First-principles data

PET-OMat-S+D3(BJ) (machine-learned potential) predicts that Ga2Te2BrI (Cm) has a cell volume per atom of 33.4 Å³ per atom.

r2SCAN gives CuNb2CS2 (P3m1) (-1.5% isotropic strain within the (11-20) plane) an a-axis length of 3.334 Å, a cell length c of 8.869 Å, a ρ_calc of 6.245 g/cm^3, an average nearest-neighbor distance of 2.201 Å, a minimum distance from Cu to its nearest neighbors of 2.153 Å and a largest Cu–ligand distance in the first coordination shell of 2.279 Å.

PET-OMAD-S (machine-learned potential) gives La3In2Ga (P-3m1) (+1.5% uniaxial strain along [11-20]) (remark: doubtful: this method may have relaxed the cell to another structure than the given one; without LO-TO splitting) a highest Γ-point phonon frequency of 135 cm-1.

r2SCAN gives Al4NAs2Bi (I-4) a cell volume per atom of 20.6 Å³ per atom.

PET-OMat-S (machine-learned potential) predicts that SrYSi4 (strontium yttrium silicide) (I-4m2) has a GH of 26.85 GPa, a Hill-averaged Young's modulus of 71.02 GPa, a C11 of 84.83 GPa, a C12 of 45.79 GPa, a C13 of 52.31 GPa and a C33 of 154.0 GPa.

PBEsol predicts that CuGaSn2O6 (copper gallium tin oxide) (R3) has a minimum optical phonon frequency ω_min at the Γ point (imaginary modes negative) of 82.59 cm-1.

r2SCAN-L predicts that Zr2GeC (R3m) (on the lattice of Ti2GeC) has a mean density of states in a window of roughly ±0.2 eV centred on EF of 0.384 states/eV per atom and a mean Fermi velocity ⟨vF⟩ of 5.351 10⁵ m/s.

PBEsol gives Ag2Ba2S2Se (C2/m) a minimum optical phonon frequency ω_min at the Γ point (imaginary modes negative) of 54.67 cm-1.

PBEsol predicts that AlGa3P3Sb (R3m) has a GH of 38.39 GPa, a Hill-averaged Young's modulus of 97.78 GPa, a C11 of 124.8 GPa, a C12 of 48.76 GPa, a C13 of 38.07 GPa and a C33 of 149.2 GPa.

LDA predicts that ordered Ga0.5Al0.5N (R-3m) has a cell volume per atom of 8.7 Å³ per atom.

LAK gives GaInAlBSb2As2 (Pm) (remark: doubtful: it includes the strain energy of another functional's geometry) a formation energy per atom of -0.07 eV per atom.

MACE-MPA-0 (machine-learned potential) predicts that Al2S3 (aluminum sulfide) (Pbcn) (remark: without LO-TO splitting) has a highest Γ-point phonon frequency of 403 cm-1.

PBEsol predicts that La4O2TeS3 (Cm) (remark: doubtful) has a static k value of 24.2.

r2SCAN+SOC predicts that Nb2Pt intermetallic (I4/mcm) has a formation energy per atom of -0.46 eV per atom.

DSH predicts that Na2SeI4 (I4/mmm) has a calculated electronic band gap of 2.83 eV.

PBEsol predicts that Ta2VCo2Mo intermetallic (C2/m) has a mean density of states in a window of roughly ±0.2 eV centred on EF of 1.285 states/eV per atom, a GH of 93.68 GPa, a Hill-averaged Young's modulus of 249.7 GPa, an isotropic Poisson ratio (VRH) of 0.333, an aggregate compressional wave velocity VP of 5.470 km/s and a vt (polycrystal) of 2.738 km/s.

DD-RSH-CAM gives ScS2 (scandium sulfide) (C2/m) a calculated Eg^dir of 2.898 eV.

PBEsol predicts that ScRuCo2C (scandium ruthenium cobalt carbide) (P4/mmm) (-1% isotropic strain within the (001) plane) has a mean density of states in a window of roughly ±0.2 eV centred on EF of 0.443 states/eV per atom, a spin polarization around the Fermi energy of -25.86 %, a max. atomic spin moment ms of 0.492 μ_B, an energy relative to the unstrained structure of 3.784 meV per atom and a mean biaxial stress (tension positive) of -5.290 GPa.

PBEsol gives ordered IrSi1.5Ge0.5 (Pm) a formation energy per atom of -0.41 eV per atom.

vdW-DF2 gives Li6AsO5I (F-43m) (remark: doubtful) a hole effective mass mh* harmonically averaged over directions of 3.041 m_0.

PBEsol gives BaCuO2 (barium copper oxide) (P4/mmm) a calculated electronic band gap of 0.00 eV.

PBEsol predicts that VCsOBrCl3 (P1) has a bulk modulus K of 8 GPa.

PBEsol gives Rb2HOCl (P21/m) a minimum optical phonon frequency ω_min at the Γ point (imaginary modes negative) of 39.28 cm-1, a ⟨ε∞⟩ of 2.490 and a static refractive index n(0) averaged over directions of 1.578.

rev-vdW-DF2 gives PtSnS2Se2 (Imm2) a cell volume per atom of 24.3 Å³ per atom.

HSE12s predicts that A15 SnTa3 has a cell volume per atom of 18.5 Å³ per atom. Measurements on it find a volume of 18.36 Å³/atom (diffraction).

AK13 predicts that MgGa2HfO6 (magnesium gallium hafnium oxide) (R3) has a ⟨ε∞⟩ of 3.705, a static refractive index n(0) averaged over directions of 1.925 and a double refraction (ne − no) of -0.044.

HSE06 predicts that BeZn2Te3 (P3m1) (at 2 GPa) has an a-axis length of 4.172 Å, a cell length c of 10.27 Å, a ρ_calc of 5.603 g/cm^3, an average nearest-neighbor distance of 2.518 Å, a minimum distance from Te to its nearest neighbors of 2.409 Å and a largest Te–ligand distance in the first coordination shell of 2.620 Å.

PET-OMat-S (machine-learned potential) gives FeMn4 intermetallic (I4/m) (at a pressure of 4 GPa) a cell volume per atom of 10.9 Å³ per atom.

PET-MAD-S 1.6 (machine-learned potential) predicts that BaPb3S4 (barium lead sulfide) (Cmmm) has a formation energy per atom of -1.14 eV per atom.

optB88-vdW predicts that CoSi2 (I4/mcm) (at 6 GPa) has a minimum optical phonon frequency ω_min at the Γ point (imaginary modes negative) of 180.6 cm-1.

LDA predicts that Zr2AlO (zirconium aluminum oxide) (P63/mmc) has a mean density of states in a window of roughly ±0.2 eV centred on EF of 0.656 states/eV per atom.

HSE06 predicts that Sr2TlTaO6 (strontium thallium tantalum oxide) (C2/m) has a calculated electronic band gap of 3.56 eV.